DFT results

According to PET-OMAD-S (machine-learned potential), o-hafnia (Pca2₁, No. 29) (+0.5% strain applied along the [100] axis) has an atomic volume of 10.9 Å³/atom. As measured, unstrained HfO2 (P21/c) has a volume of 11.53 Å³/atom (diffraction).

At the TM level, tetragonal Ag₃BiTe₄ (silver bismuth telluride) (I4̄2m, No. 121) shows an atomic volume of 32.9 Å³/atom.

At the PBEsol level, orthorhombic YSc₆InN₈ (yttrium scandium indium nitride) (Cmmm, No. 65) shows an atomic volume of 11.7 Å³/atom.

According to PET-MAD-S 1.6 (machine-learned potential), tetragonal Sr₄MgS₅ (strontium magnesium sulfide) (I4/mmm, No. 139) has an atomic volume of 25.9 Å³/atom.

According to PBEsol, tetragonal K₂MgZnAs₂ (potassium magnesium zinc arsenide) (P4̄m2, No. 115) has an atomic volume of 24.9 Å³/atom.

At the PBEsol level, orthorhombic Mg₄SnTe₅ (magnesium tin telluride) (Immm, No. 71) shows an atomic volume of 27.0 Å³/atom.

According to TM, B2 PdCu (Pm3̄m, No. 221) (-0.5% isotropic strain within the (111) plane) has an atomic volume of 13.0 Å³/atom. As measured, unstrained PdCu (Pm-3m) has a volume of 13.34 Å³/atom (diffraction).

At the HSE06 level, Ca2NiPtGa (Imm2) (at 4.5 GPa) shows an atomic volume of 19.3 Å³/atom.